Computed values

AlCo₂Ag (space group P4/mmm) was studied in MACE-MPA-0 (machine-learned potential), where its volume equals 13.2 Å³/atom.

When LiCoO2 (R-3m) is measured, the volume is 8.06 Å³/atom (diffraction). Within PBE+U, layered LiCoO₂ (space group R3̄m) is found to have a volume of 8.3 Å³/atom.

As measured, unstrained Na2Te (Fm-3m) has a volume of 32.60 Å³/atom (diffraction). Within SCAN, Na₂Te (space group Fm3̄m) (uniaxially strained by +1.6% along [110]) is found to have a volume of 32.1 Å³/atom.

In the lab, TiAg (P4/mmm) shows a volume of 17.17 Å³/atom (diffraction). TiAg (space group P3̄m1) was studied in LDA, where its volume equals 16.1 Å³/atom.

Al3Sb2As (space group I-4m2) was studied in PET-MAD-S 1.6 (machine-learned potential), where its volume equals 27.2 Å³/atom.

In the lab, unstrained SrF2 (Fm-3m) shows a volume of 15.54 Å³/atom (diffraction). cubic SrF₂ ((110) biaxial strain, ε = +1.5%) was studied in PET-OMAD-S (machine-learned potential), where its volume equals 16.2 Å³/atom.

Within vdW-DF2, Mo₃Cu (space group Pm3̄m) is found to have a volume of 15.8 Å³/atom.

Within PET-OMat-S (machine-learned potential), W₂Ag (space group I4/mmm) is found to have a volume of 16.5 Å³/atom.

In the lab, unstrained CsO (Immm) shows a volume of 26.11 Å³/atom (diffraction). CsO (space group Immm) ((001) biaxial strain, ε = +1.2%) was studied in PET-MAD-S 1.6 (machine-learned potential), where its volume equals 26.7 Å³/atom.

When LaCuO2 (R-3m) at ambient pressure is measured, the volume is 18.10 Å³/atom (diffraction). Within r²SCAN, 3R-LaCuO₂ (under 8 GPa) is found to have a volume of 16.9 Å³/atom.

In the lab, unstrained HfNiSn (F-43m) shows a volume of 18.77 Å³/atom (diffraction). Within revPBE, half-Heusler HfNiSn (space group F-43m) (+2.4% biaxial strain in the (001) plane) is found to have a volume of 20.2 Å³/atom.

ZrVN (space group P4/nmm) was studied in GGA-PBE, where its volume equals 12.9 Å³/atom.